WC predicts that the gold barium bismuth arsenide Au8Ba2Bi3As in Pm, monoclinic has a DOS within ~0.4 eV of E_F of 0.309 states/eV per atom. PBEsol predicts that the yttrium copper germanide Y3Cu4Ge4 in Immm, orthorhombic (-1.5% uniaxial strain along [001]) (remark: doubtful: the average over energy may be far from the value at the Fermi level itself, and can even change the other way) has a DOS within ~0.4 eV of E_F of 0.249 states/eV per atom. PBEsol predicts that VRh intermetallic in Cmmm, orthorhombic (-2% biaxial strain in the (001) plane) has a DOS within ~0.2 eV of E_F of 0.778 states/eV per atom, a Fermi velocity averaged over the Fermi surface of 2.693 10⁵ m/s, an elastic strain energy of 16.39 meV atom⁻¹ and an average in-plane stress (σ_xx + σ_yy)/2 (tensile > 0) of -10.13 GPa. GW (G₀W₀@r2SCAN) predicts that Ga2TeSe in P-6m2, hexagonal has a calculated band gap of 1.35 eV. Measurements on GaTe0.5Se0.5 (alloy, monoclinic, C2/m) find a band gap of 1.8 eV (nanostructure, photoluminescence). r2SCAN gives Ru2SiGe in P-3m1, trigonal a V/N of 13.0 Å³ per atom. AM05 predicts that Li2MnSiSe4 in I-42m, tetragonal (+0.75% biaxial strain in the (001) plane) has a magnetization M of 0.62 Bohr magnetons per atom. HSE06 predicts that Cd8SeS3Te4 in Pm (at 3 GPa) has a length of lattice vector a of 7.510 Å, a cell parameter along the b axis of 4.336 Å, a c-axis lattice parameter of 14.44 Å, a ρ_calc of 5.682 g/cm3, a nearest-neighbor distance averaged over all atoms of 2.614 Å and a shortest S–X distance (X in the first shell) of 2.502 Å. MACE-MPA-0 (machine-learned potential) gives hexagonal lanthanum oxysulfide in P-3m1, trigonal (+3% biaxial strain in the (0001) plane) a lowest q = 0 optical phonon frequency ν_opt (minus sign if imaginary) of 82.82 1/cm. HSE06 gives AgCuMgSiS4 in I-4, tetragonal a V/N of 20.2 Å³ per atom. rVV10 predicts that C10H12N2Se4 in P-1, triclinic has an electron effective mass of 1.75 m_0. PBEsol+D3(BJ) predicts that a sheet of Sb2SeS2 has a harmonic average of the effective mass of holes over crystal directions of 0.708 m_0. HSE06 predicts that KNaBeGeCl6 in R3 (-2% biaxial strain in the (0001) plane) has a calculated min. direct gap of 5.435 eV, an elastic strain energy of 1.409 meV atom⁻¹ and an average in-plane stress (σ_xx + σ_yy)/2 (tensile > 0) of -0.349 GPa. LDA gives VPt4Se8Te2 in P3m1, trigonal (remark: doubtful: it includes the strain energy of another functional's geometry) a formation energy per atom of -0.34 eV atom⁻¹. HSE06 predicts that HgGaAlSe3Te in P1, triclinic (remark: doubtful: it includes the strain energy of another functional's geometry) has a formation energy per atom of -0.65 eV atom⁻¹. SevenNet-0 (machine-learned potential) predicts that the yttrium manganese copper antimonide YMnCuSb2 in I-4m2, tetragonal (remark: not the ground state) has a lowest q = 0 optical phonon frequency ν_opt (minus sign if imaginary) of 49.06 1/cm. PBEsol predicts that Cr7Ga3 intermetallic in C2/m, monoclinic (+3% uniaxial strain along [010]) (remark: doubtful) has a V/N of 12.7 Å³ per atom. r2SCAN gives Ti4B2SnPb in P2/m, monoclinic a ⟨d_NN⟩ (B site, 6-fold coordination) of 2.213 Å. PBEsol+DMFT predicts that anti-NiAs-type niobium nitride (at 1.5 GPa) has a largest screened d-shell local moment in the paramagnetic phase of 0.095 μB, a largest instantaneous d-electron local moment of 1.590 μB and a quasiparticle mass enhancement factor m*/m_b of 1.102. MACE-MPA-0 (machine-learned potential) gives FePdNi intermetallic in I4mm, tetragonal a bulk modulus of 169 GPa. rigid-ion Morse (force field) predicts that the calcium zinc oxide CaZnO2 in Pmmn, orthorhombic (+2.4% biaxial strain in the (001) plane) has a V/N of 11.8 Å³ per atom. r2SCAN gives the gold indium tin antimonide Au4InSn2Sb in I4/mmm, tetragonal a formation energy per atom of -0.10 eV atom⁻¹. r2SCAN gives V2Co4PtGeSi4 in I4mm, tetragonal (at 7.5 GPa) a calculated band gap of 0.00 eV. PBEsol gives BaCu2SiTe4 in I222, orthorhombic a V/N of 29.6 Å³ per atom. rSCAN gives BaSrZr2O6 in Imm2 (+2% uniaxial strain along [100], other dimensions held) an elastic strain energy of 4.587 meV atom⁻¹ and a uniaxial stress σ (positive in tension) of 5.436 GPa. PBE0 gives Ag2HgSiS4 in Pmn21, orthorhombic (-3% biaxial strain in the (001) plane) a photon energy at which the absorption coefficient reaches 10 μm⁻¹ of 3.591 eV, a reflectance R at λ = 589 nm of 18.43 %, a RI at 589 nm of 2.505, an imaginary refractive index (589 nm) of 0.000, a RI at 193 nm of 2.677 and an imaginary refractive index (193 nm) of 1.335. rVV10 gives C6H6N4O2 in P-1, triclinic (-1% biaxial strain in the (100) plane) an elastic strain energy of 0.135 meV atom⁻¹ and an average in-plane stress (σ_xx + σ_yy)/2 (tensile > 0) of -0.462 GPa. r2SCAN gives the tungsten titanium oxide WTiO4 in I41md, tetragonal (+0.8% biaxial strain in the (001) plane) a V/N of 11.0 Å³ per atom. AM05 predicts that MgZnPt6 intermetallic in Fm-3m, cubic (-0.8% biaxial strain in the (111) plane) has a DOS within ~0.2 eV of E_F of 0.884 states/eV per atom. MGGAC gives the magnesium ruthenium iron oxide Mg2RuFeO6 in R3, rhombohedral (R3 order with 23% unlike pairs) a calculated band gap of 0.98 eV. SCAN+rVV10 gives In3BP4 in Amm2 an electron effective mass of 0.11 m_0. rVV10 gives UAu4Al intermetallic in F-43m, cubic a DOS within ~0.2 eV of E_F of 1.409 states/eV per atom, a spin polarisation in the vicinity of the Fermi level of 84.39 % and a max. atomic spin moment m_s of 2.579 μB. Stillinger-Weber (force field) predicts that Hg6S2SeTe3 in P3m1, trigonal (remark: without LO-TO splitting) has a maximum zone-center phonon frequency (no LO-TO splitting) of 325 1/cm.